Computed values

formula & symmetry & system & method & remark & result & experiment \\
\hline
SiP & P-3m1 & biaxial ε_∥ = -1%, (0001) plane & rev-vdW-DF2 & without LO-TO splitting & highest zone-center phonon 550 cm⁻¹ & unstrained SiP (Cmc21): highest zone-centre phonon = 554 cm⁻¹ (polarised Raman) \\
NbAl3 & Pm-3m & - & WC & - & density of states within about 0.2 eV of the Fermi level 0.552 states/eV per atom; mean Fermi velocity 5.300 10⁵ m/s & - \\
B3 MgTe & - & biaxial ε_∥ = -3%, (111) plane & DFT-PBEsol & - & energy relative to the unstrained cell 11.90 meV/atom; mean in-plane stress, positive in tension -1.942 GPa & - \\
LaRhSi3 & Fmm2 & - & PBEsol+DMFT & - & largest lasting moment of a d shell in the paramagnet 0.000 μB; largest instantaneous moment of a d shell 1.152 μB; mass enhancement of the quasiparticles 1.016 & - \\
ordered Mg0.2Zn0.8Se0.6Te0.4 & Cm & - & DFT-r2SCAN & without LO-TO splitting & highest zone-center phonon 293 cm⁻¹ & - \\
MgGeP2 & I-42d & - & LC-ωPBE+SOC & - & calculated band gap 6.3 eV & MgGeP2 (sphalerite, F-43m): band gap = 2.0 eV \\
Mg2AsCl & P4/mmm & - & DFT-PBEsol & without LO-TO splitting & highest zone-center phonon 310 cm⁻¹ & - \\
Ti2CSb & P63/mmc & - & SevenNet-0 (machine-learned potential) & - & formation energy -0.8 eV per atom & - \\